DFT results

HSE06+D3(BJ) predicts that simple cubic P has a calculated VBM–CBM gap of 0.00 eV. As measured, P (A17, Cmce) has a band gap of 0.3 eV.
DFT (PBEsol) gives AlGa3N3P in R3m an E_form of -0.52 eV atom⁻¹.
DFT (PBEsol) gives Fe2Ni9Si in P4/mmm (remark: without LO-TO splitting) a highest optical phonon frequency at Γ of 317 cm^-1.
HSE06+D3(BJ) gives Hf2Se4Te2V in C2/m a calculated VBM–CBM gap of 0.00 eV.
revTPSS gives Al2O7Ti2 in C2/c an effective mass of electrons of 2.50 m_e.
MACE-MPA-0 (machine-learned potential) predicts that ScW5 in C2/m (remark: without LO-TO splitting) has a highest optical phonon frequency at Γ of 276 cm^-1.
DFT (PBEsol) predicts that alpha-PbO2-type GeO2 has a calculated lowest direct band-gap energy E_dir of 1.900 eV. In experiments on GeO2 (rutile, P42/mnm), the band gap is 4.68 eV (10 K, optical absorption).
TM gives CrGaSe3 in P21/m (spins ferromagnetic) a calculated VBM–CBM gap of 0.87 eV.
DFT (PBEsol) predicts that K2HfRuO6 in Fm-3m has a near-Fermi-level density of states (DOS, window half-width ≈ 0.2 eV) of 0.487 states/eV per atom, a spin polarisation near the Fermi level of 5.28 % and a maximum atom-resolved spin moment of 0.108 μ_B.
MACE-MPA-0 (machine-learned potential) predicts that SrTaSb2 in R-3m has a C44 of 48.44 GPa, an isotropic Poisson ratio (VRH) of 0.280, a vL (polycrystal) of 3.497 km/s, a transverse sound velocity vt of the polycrystalline aggregate of 1.934 km/s and a Debye temperature from elastic wave velocities of 211.1 K.
DFT (PBEsol) predicts that BiS4Tl2Y in P2/m has a transverse sound velocity vt of the polycrystalline aggregate of 1.981 km/s and a Debye temperature from elastic wave velocities of 222.6 K.
revTPSS predicts that CdCu2S3SeSi in Cm (remark: doubtful: it includes the strain energy of another functional's geometry) has an E_form of -0.40 eV atom⁻¹.
DD-RSH-CAM predicts that K2SF2Cl4 in I4/mmm (on the lattice of K2SeF2Cl4) has a calculated lowest direct band-gap energy E_dir of 4.611 eV.
SCAN gives Al2AsGa2P3 in P3m1 an optical transition energy (median) of 4.913 eV.
r2SCAN meta-GGA gives Cd2Te7Zn5 in R3m (biaxial ε∥ = +0.5%, (0001) plane) a strain perpendicular to the (0001) plane of -0.307 %.
r2SCAN+rVV10 gives C8H12Cl4N4O2V2 in P-1 a maximum atom-resolved spin moment of 0.733 μ_B.
optPBE-vdW gives B2Ce2PdRh5 in I4/mmm a near-Fermi-level density of states (DOS, window half-width ≈ 0.2 eV) of 1.450 states/eV per atom, a spin polarisation near the Fermi level of 89.62 % and a maximum atom-resolved spin moment of 0.542 μ_B.
HSE06 hybrid DFT predicts that GaNi4SbZr2 in P-3m1 (+2% strain along [1-100], no Poisson relaxation) has a calculated VBM–CBM gap of 0.00 eV.
evGW0@r2SCAN predicts that In2MgSe2Te2 in C2 has a calculated VBM–CBM gap of 2.32 eV.
PET-OMat-S (machine-learned potential) gives Co2Cu3Ti5 in P3m1 a bulk modulus B0 of 107 GPa.
EAM (force field) predicts that Au6Ta7 in R-3m has an arithmetic mean of the Voigt and Reuss shear moduli of 34.21 GPa, a Hill-averaged Young's modulus of 96.57 GPa, a C11 of 261.2 GPa, a C12 of 164.8 GPa, a C13 of 142.3 GPa and a C33 of 226.5 GPa.
PET-MAD-S 1.6 (machine-learned potential) gives Br6GaW in F-43m (remark: without LO-TO splitting) a highest optical phonon frequency at Γ of 236 cm^-1.
r2SCAN meta-GGA predicts that Y2TiCoSi2 in P-4m2 has an E_form of -0.68 eV atom⁻¹.
OFR2 gives InGaAs2 in P3m1 an average volume per atom of 25.2 A^3/atom.
SevenNet-0 (machine-learned potential) gives AsGa4PSb2 in Amm2 an average volume per atom of 25.8 A^3/atom.
r2SCAN meta-GGA predicts that Mg2Sc6N in Fm-3m has an average volume per atom of 21.2 A^3/atom.
MACE-MPA-0+D3(BJ) (machine-learned potential) gives CO2 in P42/mnm (remark: doubtful: it relaxed to a cell whose proportions differ from the given one's by over 8%) an average volume per atom of 17.1 A^3/atom. When CO2 (Pa-3) is measured, the volume is 14.82 Å³/atom (150 K, diffraction).
r2SCAN meta-GGA gives Ge5Si5Sn4 in R3m (biaxial ε∥ = +1%, (0001) plane) an average volume per atom of 25.5 A^3/atom.
DFT (PBEsol) gives HfO2 in Pca21 (+2.25% shear strain between [010] and [001]) a calculated VBM–CBM gap of 4.32 eV. Experimentally, unstrained HfO2 (phase not stated) has a band gap of 5.8 eV.
r2SCAN meta-GGA predicts that CdMgS4Zn2 in R3m (biaxial ε∥ = -1.5%, (0001) plane) has an average volume per atom of 21.3 A^3/atom.
PET-OMat-S (machine-learned potential) gives Ba5In in P4/mmm (-1% uniaxial strain along [100]) a strain energy of 0.337 meV per atom and a uniaxial tensile stress (negative in compression) of -0.196 GPa.
r2SCAN meta-GGA gives GeIrMnZr in F-43m a C44 of 80.84 GPa, an isotropic Poisson ratio (VRH) of 0.320, a vL (polycrystal) of 5.331 km/s, a transverse sound velocity vt of the polycrystalline aggregate of 2.742 km/s and a Debye temperature from elastic wave velocities of 371.9 K.